| compound | symmetry | system | theory | remark | atomic volume [Å3/atom] | lab value |
|---|---|---|---|---|---|---|
| CaAgLaGa | F-43m | - | LAK | - | 27.6 | - |
| hexagonal iron germanide | P6/mmm, no. 191 | (10-10) in-plane biaxial strain of +3% | GGA-PBEsol | - | 14.3 | unstrained FeGe (P213): volume 12.89 Å³/atom (diffraction) |
| cesium sodium iron chloride double perovskite | - | - | r²SCAN | - | 27.8 | volume 27.64 Å³/atom (300 K, diffraction) |
| LuLaN2 | R-3m, no. 166 | - | SevenNet-l3i5 (machine-learned potential) | - | 15.9 | - |
| Ca4RuN4 | P-1 | - | HSE06 | - | 15.2 | - |
| YInS2 | R-3m | - | HSE06 | - | 25.8 | - |
| wurtzite boron phosphide | P6_3mc, no. 186 | (10-10) in-plane biaxial strain of +0.5% | r2SCAN+D3(BJ) | - | 11.6 | unstrained BP (F-43m): volume 11.68 Å³/atom (diffraction) |
| Ta3IrGa5 | P-62m, no. 189 | - | HSE06 | - | 15.8 | - |
| SnInSeS | R3m | - | BEEF-vdW | - | 27.2 | - |
| monoclinic HfO2 | P21/c | +1% uniaxial strain along [001] | r²SCAN | - | 11.4 | unstrained HfO2 (P21/c): volume 11.53 Å³/atom (diffraction) |
| Mo2CrMn3 | R-3m, no. 166 | (0001) in-plane biaxial strain of +0.5% | MACE-MPA-0 (machine-learned potential) | - | 12.9 | - |
| Sr2IrCu | R3m, no. 160 | - | GGA-PBEsol | - | 30.0 | - |
| InGaAl2N4 | R3m | -1.2% biaxial strain in the (0001) plane | LDA | - | 11.4 | - |
| ordered Cd0.125Zn0.875O | P3m1, no. 156 | - | r²SCAN | - | 12.3 | - |
| ZrSeH2 | R3m, no. 160 | - | MACE-MPA-0 (machine-learned potential) | - | 12.4 | - |
| 2H-elemental silver | - | - | GGA-PBEsol | - | 16.7 | volume 17.81 Å³/atom (diffraction) |
| HfTi5N6 | P-6m2, no. 187 | - | r²SCAN | - | 9.9 | - |
| Sc2SeI4 | I4/mmm, no. 139 | - | GGA-PBEsol | - | 28.5 | - |
| MgIn2SnO6 | P-3m1, no. 164 | - | r2SCAN+D3(BJ) | - | 12.7 | - |
| In4BAs3Sb2 | Cm, no. 8 | - | GGA-PBEsol | - | 26.9 | - |
| Al3GaPAsSb2 | Amm2, no. 38 | - | HSE06 | - | 25.2 | - |
| Na2TiCrS4 | P2/m, no. 10 | - | GGA-PBEsol | doubtful | 17.3 | - |
| Ba2MnH7 | Cm | - | PET-OMat-S+D3(BJ) (machine-learned potential) | - | 12.9 | - |
| BaPtZnIn | R3m, no. 160 | - | GGA-PBEsol | - | 25.8 | - |